Computed values

Calculations on Fr2NbBr4Cl2 in I4/mmm with HSE06 yield a calculated least direct gap of 1.58 eV. Calculations on monoclinic Sr₂Ta₂O₇ in C2/m with HSE06 yield a calculated least direct gap of 6.35 eV, a calculated band gap with spin-orbit coupling of 6.13 eV and a calculated least direct gap with spin-orbit coupling of 6.31 eV. Experiment gives Sr2Ta2O7 (Cmcm) a band gap of 4.6 eV.